* V<sub>3</sub>PtB<sub>4</sub> in Pmmm, under biaxial strain of -3% in the (001) plane: PBEsol+DMFT largest lasting moment of a d shell in the paramagnet 0.260 μB, largest instantaneous moment of a d shell 1.811 μB, mass enhancement of the quasiparticles 1.204
* C<sub>6</sub>H<sub>6</sub>N<sub>2</sub>O<sub>2</sub>Te in P-1, under biaxial strain of -1% in the (001) plane: r2SCAN+D3(BJ) lattice constant a 4.844 Å, lattice constant b 6.110 Å, lattice constant c 13.17 Å, density 2.301 g/cm³, mean distance to the nearest neighbour 1.184 Å, shortest distance from O to its first shell of neighbours 0.991 Å
* Cd<sub>2</sub>HfTiO<sub>6</sub> in R3: N12 volume 12.3 Å³/atom
* VSn2S4Se2 in Cm, spins ferromagnetic: GAM theoretical band gap 0.00 eV
* AlB2-type tantalum diboride in P6/mmm, (10-10) biaxial strain, ε<sub>∥</sub> = +3%, ε<sub>⊥</sub> = 0: MACE-MPA-0 (machine-learned potential) energy relative to the unstrained cell 28.11 meV/atom, mean in-plane stress, positive in tension 15.40 GPa
* Pb<sub>2</sub>Zn<sub>5</sub>S<sub>5</sub>Se<sub>2</sub> in R3m: PET-OMat-S (machine-learned potential) formation energy -0.61 eV/atom
* Fe<sub>5</sub>CoNi in R3m: PET-OMat-S (machine-learned potential) formation energy 0.07 eV/atom
* PbGe<sub>2</sub>SSe<sub>2</sub> in P3m1: SOGGA11 volume 22.2 Å³/atom
* Ca<sub>2</sub>MgPd<sub>4</sub>Ga<sub>3</sub> in P-4m2: PET-OMat-S (machine-learned potential) volume 19.6 Å³/atom
* Fe<sub>3</sub>SiTe<sub>2</sub> in P6<sub>3</sub>/mmc: r2SCAN+rVV10 formation energy -0.15 eV/atom
* CsCdAlP<sub>2</sub> in C2/m: HLE17 theoretical smallest direct gap 1.735 eV
* Au<sub>3</sub>NbSeTe<sub>3</sub> in R3m: MGGAC mean electron effective mass 1.18 m_e
* Pd<sub>5</sub>Al in Pmmn: DFT (r2SCAN) formation energy -0.44 eV/atom
* Nb<sub>3</sub>Ru<sub>4</sub>Ni in I4/mmm: MS1 (remark: doubtful: it includes the strain energy of another functional's geometry) formation energy -0.22 eV/atom
* Ta<sub>3</sub>Ni<sub>4</sub> in I4/mmm: PBEsol+DMFT largest lasting moment of a d shell in the paramagnet 0.039 μB, largest instantaneous moment of a d shell 1.042 μB, mass enhancement of the quasiparticles 1.134
* carbon dioxide (CO<sub>2</sub>) in Pbcn, under biaxial strain of -0.75% in the (100) plane: rVV10 (remark: without LO-TO splitting) highest zone-center phonon frequency 2308 cm-1; vs expt.: CO2 (alpha-CO2 (cubic), Pa-3): highest zone-centre phonon = 2344 cm⁻¹ (film, 65 K, infrared transmission spectroscopy)
* Pb3SnHgTe5 in R3m: DFT (PBEsol) volume 31.6 Å³/atom
* CsCdIrCl<sub>6</sub> in P312: SevenNet-l3i5+D3(BJ) (machine-learned potential) (remark: without LO-TO splitting) highest zone-center phonon frequency 322 cm-1
* InGa<sub>6</sub>As<sub>3</sub>Sb<sub>4</sub> in R3m, under biaxial strain of -1% in the (0001) plane: DFT (r2SCAN) strain normal to the (0001) plane 0.473 %
* Sr<sub>2</sub>Ca<sub>3</sub>Ir<sub>2</sub> in C2/m: hybrid DFT (HSE06) lowest optical phonon at the zone centre (negative if imaginary) 55.04 cm⁻¹
* BaTeCl<sub>6</sub> in C2: DFT (PBEsol) (remark: without LO-TO splitting) highest zone-center phonon frequency 298 cm-1
* Co<sub>2</sub>Ag<sub>2</sub>Cu<sub>3</sub> in I4mm: DFT (PBEsol) density of states within about 0.2 eV of the Fermi level 0.883 states/eV per atom, spin polarisation near the Fermi level -67.83 %, largest spin moment on one atom 1.781 μB
* Ba2FeTaO6 in P4/mmm, on the lattice of Sr2FeTaO6: PBEsol+DMFT largest lasting moment of a d shell in the paramagnet 4.565 μB, largest instantaneous moment of a d shell 4.610 μB
* AuCuIn<sub>2</sub>Bi<sub>4</sub> in P3m1, under biaxial strain of +0.5% in the (0001) plane: DFT-LDA density of states within about 0.2 eV of the Fermi level 0.499 states/eV per atom
* CuAs<sub>2</sub>O<sub>6</sub> in P-1, at the lattice parameters of CuV<sub>2</sub>O<sub>6</sub>: hybrid DFT (HSE06) largest spin moment on one atom 0.773 μB
* wurtzite magnesium selenide, uniaxial strain ∥ [11-20]: -1.5%: DFT (r2SCAN) volume 26.1 Å³/atom
* CoPt<sub>3</sub>Ni<sub>4</sub> in Imm2, (100) biaxial strain, ε<sub>∥</sub> = +2%, ε<sub>⊥</sub> = 0: DFT (r2SCAN) density of states within about 0.2 eV of the Fermi level 0.918 states/eV per atom, spin polarisation near the Fermi level -71.84 %, largest spin moment on one atom 2.223 μB, energy relative to the unstrained cell 15.30 meV/atom, mean in-plane stress, positive in tension 9.206 GPa
* MnS<sub>6</sub>F<sub>2</sub> in C2/m, under biaxial strain of -1.2% in the (010) plane: r2SCAN+rVV10 theoretical band gap 1.53 eV
* Cu<sub>2</sub>CdSiTe<sub>4</sub> in Aem2: DFT-LDA formation energy -0.05 eV/atom
* MnRu<sub>3</sub> in Pmmn, under biaxial strain of -1.2% in the (001) plane: DFT (r2SCAN) lattice constant a 4.133 Å, lattice constant b 5.256 Å, lattice constant c 4.656 Å, density 11.76 g/cm³, mean distance to the nearest neighbour 2.551 Å, shortest distance from Mn to its first shell of neighbours 2.538 Å
* A15 Cr<sub>3</sub>Ru: DFT-LDA volume 11.6 Å³/atom
* Cu<sub>2</sub>InAlSSe<sub>3</sub> in P1: optB86b-vdW+U mean electron effective mass 0.13 m_e